Calculated properties

[HSE06+D3] CrF2 (P21/c): volume per atom = 12.9 Å^3/atom [expt.: volume 12.96 Å³/atom (diffraction)]
[r2SCAN meta-GGA] MoO3 (Cmcm): E_f = -2.02 eV per atom [expt.: MoO3 (Pnma): formation enthalpy -1.931 eV/atom (298 K, Kubaschewski thermochemical tables)]
[r2SCAN meta-GGA] U2CoOs (C2): net spin moment = 0.00 Bohr magnetons per atom
[r2SCAN+rVV10] SrCu2S2 (I4/mmm): volume per atom = 17.5 Å^3/atom
[r2SCAN+rVV10] SrEu(CO3)2 (R-3) (remark: the magnetic order is undecided): site magnetic moment (max.) = 6.75 Bohr magnetons, saturation magnetic polarisation Js = 0.58 T, ferromagnetic stabilization energy relative to the lowest competing magnetic order = 0.0 meV per magnetic atom
[r2SCAN meta-GGA] NaCaSb (Pnma): crystallographic density Dx = 3.52 g/cm3, formation energy ΔEcp relative to the most competing phases = -31 meV atom⁻¹, cohesive energy (E_coh) = 2.87 eV per atom
[r2SCAN meta-GGA] BaBi2O6 (P-31m): crystallographic density Dx = 6.87 g/cm3, formation energy ΔEcp relative to the most competing phases = -20 meV atom⁻¹, cohesive energy (E_coh) = 4.12 eV per atom
[DFT (PBEsol)] Sr3Ag2Zn4Ga6 (I4/mmm): net spin moment = 0.00 Bohr magnetons per atom
[r2SCAN+rVV10] CsKPd2F6 (Fm-3m): net spin moment = 0.00 Bohr magnetons per atom
[r2SCAN meta-GGA] LaOsSbO (P4/nmm): net spin moment = 0.00 Bohr magnetons per atom
[r2SCAN meta-GGA] Cs2Cu2ZrS4 (P42/mcm): volume per atom = 26.1 Å^3/atom
[r2SCAN with spin-orbit coupling, self-consistent] FeNi2Pt (P4/mmm): MAE per unit volume K in r2SCAN with self-consistent spin-orbit coupling = 1.56 MJ/m³, E_MCA per magnetic atom (self-consistent r2SCAN+SOC) = 0.159 meV